Crystal  Symmetry  Case  Theory  Result  measured
LaYPt4Si4  Cmmm  -  SCAN  electronic DOS in a window of about ±0.2 eV centered on the Fermi energy 0.338 states/eV per atom  -
ilmenite-type LiTaO3  -  -  revPBE  atomic volume 11.9 Å³/atom  LiTaO3 (R3c): volume = 10.56 Å³/atom (diffraction)
SrCa3F8  Pm-3m  -  PBEsol  a 5.515 angstrom; density ρ 3.561 g/cc; mean nearest-neighbour distance 2.376 angstrom; shortest F–neighbor distance in the first coordination shell 2.370 angstrom; first-shell F bond distance (max.) 2.824 angstrom  -
InScN2  P3m1  -2% [1-100] uniaxial strain  MACE-MPA-0+D3(BJ) (machine-learned potential)  strain energy 2.253 meV/atom; σ_uniaxial (tensile > 0) -2.391 GPa  -